formula; symmetry; system; experiment; functional; volume [Å3/atom]
MgZnO₂; P3m1, no. 156; (0001)-plane biaxial strain: +1%; -; rigid-ion Morse (force field); 11.9
Tb₂Cr₂Fe₉Rh₆; R3̄m, no. 166; -; -; PBE; 14.5
CuMg; Pm3̄m, no. 221; -; -; PBEsol; 15.0
MgZn₂O₃; R3, no. 146; pressurized to 10 GPa; -; PBEsol; 11.1
AlVO₄; I4̄m2, no. 119; (100)-plane biaxial strain: +1%; -; PBE; 10.6
Bi₂Te₂S; R3m, no. 160; -; Bi2Te2S (R-3m): volume 32.48 Å³/atom (diffraction); rev-vdW-DF2; 32.3
RbCsCuBr₄; I4̄m2, no. 119; -; -; PBEsol; 37.5
zinc-blende HgSe; -; pressurized to 1 GPa; HgSe (F-43m) at ambient pressure: volume 28.07 Å³/atom (diffraction); r2SCAN; 29.1
Ta₃CS₂; Amm2, no. 38; -; -; PBEsol; 15.2
Mn6AgNi; P4/mmm; -; -; MACE-MPA-0 (machine-learned potential); 13.1
CdAl4O7; C2/c; +2.4% uniaxial strain along [100]; -; PET-OMAD-S (machine-learned potential); 12.3
NaCl-type LaP; -; (001)-plane biaxial strain: -2.4%; unstrained LaP (Fm-3m): volume 27.34 Å³/atom (diffraction); PBEsol; 25.7
L12 FePd₃; Pm3̄m, no. 221; -; -; optB88-vdW; 14.7
In₂GaAs₃; P3m1, no. 156; -; -; PBEsol; 26.4
SrAl₂TaO₆; P4/mmm, no. 123; pressurized to 2 GPa; -; PBEsol; 9.8
CdSnO₂; P4mm, no. 99; pressurized to 2 GPa; -; r2SCAN+D3(BJ); 15.9
Ni; Fm-3m; -; volume 10.94 Å³/atom (diffraction); r2SCAN; 10.5
SrAgOF; P4/nmm; at 2 GPa; -; PBE; 15.6
In₂Ga₂AlSb₅; F222, no. 22; -; -; PET-OMAD-S (machine-learned potential); 31.0
Hg₃SSeTe; P3m1, no. 156; (0001)-plane biaxial strain: +1.6%; -; Stillinger-Weber (force field); 29.2
HfO2; Pca21; -; HfO2 (P21/c): volume 11.53 Å³/atom (diffraction); r2SCAN; 11.1
Be₅Zr; P6/mmm, no. 191; -; -; RPBE; 10.6
Fe₅Co₂Pt₂Pd; P4/mmm, no. 123; -; -; PBEsol; 12.4
GeSi₄; R3̄m, no. 166; uniaxial strain ∥ [11̄00]: +1.5%; -; Tersoff (force field); 20.7
famatinite Cu₃SbS₄; I4̄2m, no. 121; -; volume 19.55 Å³/atom (diffraction); LDA; 18.6
Pb2HfSnO6; I4/m; -; -; MACE-MPA-0 (machine-learned potential); 14.1
Hf₃SnO₈; I4̄2m, no. 121; -; -; PBE; 11.4
GaAlN2; P3m1; -1.2% biaxial strain in the (0001) plane; -; PBE; 11.0
γ′-Ni₄N; -; (110)-plane biaxial strain: -0.5%; -; MACE-MPA-0 (machine-learned potential); 10.0
TaRuRhCo; Pmmm; at 7.5 GPa; -; PBE; 13.5
IrPd2Ni5Si8; Pm; -0.75% uniaxial strain along [100]; -; PBE; 13.2
SbOBr₃; C2/m, no. 12; -; -; rVV10; 25.7